Calculated properties

* LaInI (R-3m): r²SCAN volume 38.0 Å³ per atom
* Y2RuPd (Fm-3m, No. 225): r²SCAN volume 20.4 Å³ per atom
* Ba3Ca3IrPt2 (P-62m, No. 189): r²SCAN volume 29.7 Å³ per atom
* Dy6Ni16Si7 (Fm-3m): r²SCAN volume 14.3 Å³ per atom
* Y5Pd2Bi (I4/mcm, No. 140): r²SCAN volume 26.3 Å³ per atom
* PrIrGe (P4/nmm, No. 129): r²SCAN volume 21.5 Å³ per atom
* VFeSb (F-43m): r²SCAN volume 16.7 Å³ per atom
* CdBeAl2Se5 (P1): r2SCAN+rVV10 volume 23.5 Å³ per atom
* RbBiF4 (P4/mmm, No. 123): r²SCAN volume 17.5 Å³ per atom
* Cs2HfF6 (P-3m1, No. 164): r²SCAN volume 19.5 Å³ per atom [observed: volume 19.65 Å³/atom (diffraction)]
* LaRu2Al2B (P4/mmm, No. 123): r²SCAN volume 16.8 Å³ per atom [observed: volume 16.73 Å³/atom (295 K, diffraction)]
* MgTeO3 (R-3, No. 148): HSE06+D3 volume 14.2 Å³ per atom
* LaIrZnSn2 (P4/nmm, No. 129): r²SCAN volume 22.8 Å³ per atom
* Na2PtGa (F-43m, No. 216): r2SCAN+rVV10 volume 17.3 Å³ per atom
* Hf3Mo2C4 (R-3m, No. 166): r²SCAN volume 12.4 Å³ per atom
* LiSbF6 (R-3): r²SCAN volume 12.7 Å³ per atom
* Nb2TcRhAs2 (P-4m2, No. 115): r²SCAN volume 17.6 Å³ per atom
* UFe2Si2 (I4/mmm), no spin: r²SCAN volume 14.2 Å³ per atom
* ScTi10As12 (P31m, No. 157): r²SCAN volume 18.2 Å³ per atom
* YMoC (C2/m, No. 12): r²SCAN volume 16.2 Å³ per atom
* LiAsO3 (C2/c): r2SCAN+rVV10 volume 11.3 Å³ per atom [observed: volume 11.80 Å³/atom (diffraction)]
* ThNi4In (F-43m, No. 216): r²SCAN volume 15.1 Å³ per atom
* MgRhP (Pnma): r²SCAN volume 14.7 Å³ per atom
* ReRh (Pmma, No. 51): r²SCAN volume 14.0 Å³ per atom